| Compound | Space group | System | Theory | Remark | Result | expt. |
|---|---|---|---|---|---|---|
| monoclinic Li2O4Rb2Th | C2/m, monoclinic | +1.5% biaxial strain in the (010) plane | GGA-PBEsol | - | cell volume per atom 16.3 Å³/atom | - |
| tetragonal AlGePt2Sr | I-4m2, tetragonal | - | GGA-PBEsol | - | basal-plane resistivity scaling figure of merit (ρ0λ) 8.943 10⁻¹⁶ Ω m²; c-axis resistivity–mean free path product 30.11 10⁻¹⁶ Ω m²; Poisson's ratio (Hill) 0.370; longitudinal sound velocity vl (polycrystalline) 3.867 km/s; aggregate shear-wave velocity VS 1.757 km/s; Debye temperature from elastic constants 218.7 K | - |
| 211 MAX phase AlCTa2 | - | -1% biaxial strain in the (11-20) plane | GGA-PBEsol | without LO-TO splitting | highest Γ-point phonon frequency 699 cm^-1 | - |
| In2PbGeTe2 | Cm | +2% biaxial strain in the (001) plane | rVV10 | - | lattice constant a 7.948 Å; b-axis lattice constant 4.587 Å; c-axis lattice parameter 12.54 Å; ρ_calc 5.681 g/cc; ⟨dNN⟩ 2.834 Å; shortest Ge–X distance (X in the first shell) 2.685 Å | - |
| TaNb2WO6 | R3 | - | GGA-PBEsol | doubtful: the cell and its end members may not have kept one structure | ΔH_mix relative to Nb3WO6 (R3) and Ta3WO6 (R3) -1.246 meV/atom | - |
| tetragonal FH3Na4 | I4/mmm, tetragonal | - | HSE | - | E_form -0.87 eV per atom | - |
| monoclinic Ag2GeHgSSe3 | Cm, monoclinic | +1% biaxial strain in the (001) plane | r²SCAN | - | strain energy per atom 0.661 meV/atom; average in-plane normal stress (+ tensile, − compressive) 0.415 GPa | - |
| Zn3BiClI2 | Pm | - | LDA+SOC | without LO-TO splitting | highest Γ-point phonon frequency 222 cm^-1 | - |
| hexagonal AlAsCaO | P6_3mc, hexagonal | - | HSE | - | average electron effective mass 0.30 mₑ | - |
| triclinic CsH4K3O4 | P1, triclinic | - | GGA-PBEsol | - | ρ_calc 3.033 g/cc; ⟨dNN⟩ 1.550 Å; lattice constant a 5.704 Å; b-axis lattice constant 5.747 Å; c-axis lattice parameter 5.774 Å; mean nearest-neighbour (NN) distance of cesium for a coordination number of 11 2.968 Å | - |
| orthorhombic Hf3InV2 | Cmmm, orthorhombic | - | HISS | without LO-TO splitting | highest Γ-point phonon frequency 231 cm^-1 | - |
| orthorhombic Ni5Os | Cmmm, orthorhombic | - | GGA-PBEsol | - | E_form 0.08 eV per atom | - |
| stannite-type silver zinc tin sulfide | - | - | LDA | - | E_form -0.44 eV per atom | - |
| cubic GaGeLi | F-43m, cubic | - | OFR2 | - | cell volume per atom 17.2 Å³/atom | GaGeLi (P63mc): volume = 17.07 Å³/atom (diffraction) |
| trigonal Se3SnSr2 | P-3m1, trigonal | - | vdW-DF-cx | - | lowest ω_opt(Γ) (< 0 if imaginary) 52.18 cm^-1 | - |
| orthorhombic Co6Ge2SiZn3 | Cmmm, orthorhombic | - | r²SCAN | - | density of states within about 0.4 eV of the Fermi energy 0.555 states/eV per atom; highest zone-center phonon frequency of the computed cell 354.0 cm^-1; ΔH_mix relative to Co2ZnSi (P4/mmm) and Co2ZnGe (P4/mmm) 9.651 meV/atom | - |